DFT results

Sr4Fe6TeO16 (space group Fmm2) | r2SCAN meta-GGA | net magnetization 0.00 μ_B/atom
KRbMn2O3 (space group R-3m), at 3 GPa | PBEsol+U | net magnetization 1.37 μ_B/atom
SrCaRu2O6 (space group Imm2, no. 44) | DFT (PBEsol) | net magnetization 0.36 μ_B/atom
CrGaS2Br2 (space group Pmm2, no. 25) | rev-vdW-DF2 | net magnetization 0.50 μ_B/atom
CaCu5-type YCo5 | DFT (PBEsol) | net magnetization 1.14 μ_B/atom [experiment: saturation moment per atom 1.402 μB (CaCu5 type hexagonal, single crystal, 4 K, SQUID magnetometry)]
Cu2NiI6O18 (space group P-1, no. 2) | r2SCAN meta-GGA | net magnetization 0.07 μ_B/atom
InFe3O6 (space group R3, no. 146), biaxially strained by +3% in the (0001) plane, cell otherwise fixed | DFT-LDA | net magnetization 0.50 μ_B/atom
MnPtNi6 (space group Fm-3m, no. 225), ε_biax = +2.4% in the (111) plane | DFT (PBEsol) | net magnetization 0.96 μ_B/atom
NaLiCr2F8 (space group Immm, no. 71), biaxially strained by +2.4% in the (100) plane, cell otherwise fixed | revPBE | net magnetization 0.50 μ_B/atom
CoNiRhAl (space group I-4m2, no. 119) | LAK | net magnetization 0.73 μ_B/atom
MnFeTi2O6 (space group R3, no. 146), P = 4.5 GPa | WC | net magnetization 0.10 μ_B/atom
Ba2MnHgS4 (space group P4/mmm, no. 123), ferromagnetic configuration | r2SCAN+rVV10 | net magnetization 0.54 μ_B/atom
MnPd2Li (space group Fm-3m, no. 225) | PBE+D2 | net magnetization 1.13 μ_B/atom
Fe2PtPd3Ni2 (space group Pmm2, no. 25), ε_biax = +1.6% in the (001) plane | DFT (PBEsol) | net magnetization 1.14 μ_B/atom
Ru5Cu3 (space group Im-3m, no. 229), P = 2 GPa | DFT (PBEsol) | net magnetization 0.38 μ_B/atom
Mg2Ni9O13 (space group C2/m, no. 12) | PBE+U | net magnetization 0.58 μ_B/atom